{"compound": "Rb2YSbTe4", "space_group": "P2/m", "method": "evGW0@r2SCAN", "calculated smallest direct gap [eV]": 2.054}
{"compound": "AgCuBi", "space_group": "C2/m", "method": "GGA-PBEsol", "volume per atom [Å³ per atom]": 20.2}
{"compound": "ZrOsGe", "space_group": "P-62m", "method": "optB86b-vdW", "electronic density of states near the Fermi level (within about 0.2 eV) [states/eV per atom]": 0.456}
{"compound": "InS", "space_group": "Pnnm", "method": "GGA-PBEsol", "remark": "without LO-TO splitting", "highest phonon wavenumber at q = 0 (without LO–TO splitting) [1/cm]": 318, "observed": "highest zone-centre phonon 317.6 cm⁻¹ (single crystal, 300 K, Raman scattering)"}